Simulation summary

r2SCAN+rVV10 gives Y3Mn4ZnAl (space group C2/m) a DOS(E_F) of 0.64 per eV per atom. PBEsol+DMFT at 600 K gives orthorhombic VSr3HO4 (space group Pmmm, #47) (double counting: following, kelvin: 600) a relative DMFT spectral weight of the magnetic ions at the poorer gap edge (taken as 0 for no gap or a gap set by a wide band) of 0.0 %. DFT (PBE) gives gamma''-Ni3Nb (space group I4/mmm, #139) a density ρ of 9.00 g cm⁻³, a ΔE vs. competing phases of 7 meV/atom, a cohesive energy of 5.62 eV per atom and a DOS(E_F) of 0.42 per eV per atom. DFT (PBE) predicts that Li8SnAs (space group R-3m) has a heat of formation of -0.40 eV per atom. HSE06 hybrid DFT predicts that Cs3Hg2Cl7 (space group Amm2) has a magnetization M of 0.00 μ_B/atom. r2SCAN+U+rVV10 predicts that rhombohedral Cr4K3F12 (space group R-3, #148) has an energy of the lowest non-ferromagnetic order relative to the ferromagnetic state of 13 meV per magnetic atom. r2SCAN meta-GGA predicts that orthorhombic ZnCu2Cl4 (space group Pmn21, #31) has a magnetization M of 0.00 μ_B/atom. r2SCAN meta-GGA predicts that tetragonal CuFeKAs2 (space group I-4m2, #119) has a modulus of elasticity in shear of 22 GPa and a Young's modulus of elasticity of 54 GPa. HSE06 hybrid DFT gives Li2SiTeO6 (space group C2) a calculated band gap of 5.34 eV. r2SCAN meta-GGA gives Co2NiAl4 (space group P4/mmm) (remark: the magnetic order is undecided) a magnetization M of 0.00 μ_B/atom. HSE06 hybrid DFT predicts that monoclinic ZnAg2Cs2P2 (space group C2/m, #12) has a magnetization M of 0.00 μ_B/atom. r2SCAN meta-GGA gives triclinic Mn2S3O12 (space group P-1, #2) a density ρ of 3.05 g cm⁻³, a ΔE vs. competing phases of -99 meV/atom and a cohesive energy of 4.51 eV per atom. When Mn2S3O12 (hexagonal, R-3) is measured, the density is 3.24 g/cm³. r2SCAN meta-GGA predicts that CaNi3B2 (space group P6422) has a heat of formation of -0.36 eV per atom. r2SCAN meta-GGA gives orthorhombic CoYGe2 (space group Cmcm, #63) a density ρ of 6.95 g cm⁻³, a ΔE vs. competing phases of 0 meV/atom, a cohesive energy of 4.76 eV per atom and a DOS(E_F) of 0.43 per eV per atom. r2SCAN meta-GGA gives cubic LuLiRb2F6 (space group Fm-3m, #225) a density ρ of 5.11 g cm⁻³ and a cohesive energy of 4.86 eV per atom. DFT (PBE) predicts that cubic CoFeTiSi (space group F-43m, #216) has a maximum magnetic moment on an individual atom of 0.61 Bohr magnetons, a magnetisation μ_0M of 0.25 T, an absolute spin polarisation at the Fermi level of 100 % and an energy of the lowest non-ferromagnetic order relative to the ferromagnetic state of 5 meV per magnetic atom. In experiments on it, the saturation moment per atom is 0.3108 μB (magnetometry). r2SCAN meta-GGA gives AlB2-type WB2 a heat of formation of -0.05 eV per atom. r2SCANh gives monoclinic TaLaRa2O6 (space group C2/m, #12) a calculated direct band gap of 4.91 eV, a density ρ of 8.65 g cm⁻³ and a ΔE vs. competing phases of -46 meV/atom. r2SCAN+rVV10 predicts that triclinic C6H8O4Se2 (space group P-1, #2) has a heat of formation of -0.43 eV per atom. r2SCAN+rVV10 gives orthorhombic VNaBr3 (space group Cmcm, #63) a heat of formation of -1.36 eV per atom. DFT (PBE) gives orthorhombic IrOsTa2Si2 (space group Pmc21, #26) a density ρ of 14.79 g cm⁻³, a ΔE vs. competing phases of 5 meV/atom, a cohesive energy of 7.53 eV per atom and a DOS(E_F) of 0.61 per eV per atom. r2SCAN meta-GGA gives monoclinic PtSiS (space group Pc, #7) a density ρ of 8.52 g cm⁻³, a ΔE vs. competing phases of 16 meV/atom and a cohesive energy of 5.25 eV per atom. DFT (PBEsol) gives monoclinic Cu3AgLu4O12 (space group Pm, #6) a magnetization M of 0.00 μ_B/atom. r2SCAN meta-GGA gives orthorhombic ordered Mg0.5Zn0.5Se (space group Pmc21, #26) a heat of formation of -1.15 eV per atom.